{"compound": "Cr2MnSb3", "space_group": "P-3m1", "system": "+1% biaxial strain in the (0001) plane", "method": "LDA (VWN)", "computed band gap [eV]": 0.00}
{"compound": "rutile GeO2", "space_group": "P4_2/mnm, No. 136", "system": "4 GPa", "method": "DFT (PBE)", "computed band gap [eV]": 2.13, "expt.": "GeO2 (rutile, P42/mnm) at ambient pressure: band gap 4.68 eV (10 K, optical absorption)"}
{"compound": "trigonal PbSiGe2", "space_group": "P3m1, No. 156", "method": "DFT (PBE)", "computed band gap [eV]": 0.00}
{"compound": "Tl4O3", "system": "nanosheet, biaxial in-plane strain ε = +2%", "method": "vdW-DF-cx", "computed band gap [eV]": 1.13}
{"compound": "R8 Ge", "space_group": "R-3", "method": "DFT (PBEsol)", "computed band gap [eV]": 0.00}
{"compound": "In2Ga3AlP6", "space_group": "P3m1", "method": "DFT (PBEsol)", "computed band gap [eV]": 0.84}
{"compound": "rhombohedral BaMnO3", "space_group": "R3m, No. 160", "system": "(0001)-plane biaxial strain: +4.5%", "method": "mBJ", "computed band gap [eV]": 2.60}
{"compound": "yellow-phase CsPbI3", "method": "HSE06@PBE", "computed band gap [eV]": 3.10}
{"compound": "tetragonal La3Zr3In2C2", "space_group": "P-4m2, No. 115", "method": "DFT (PBEsol)", "computed band gap [eV]": 0.00}
{"compound": "trigonal GdScO3", "space_group": "P3m1, No. 156", "method": "DFT-LDA", "computed band gap [eV]": 3.04}
{"compound": "hexagonal NbAs", "space_group": "P6_3/mmc, No. 194", "method": "DFT-LDA", "computed band gap [eV]": 0.00, "expt.": "NbAs (I41md): band gap 0 eV (metallic, no gap)"}
{"compound": "orthorhombic RbOH", "space_group": "Cmcm, No. 63", "system": "under +1.5% shear between [010] and [001]", "method": "DFT (PBE)", "computed band gap [eV]": 2.86}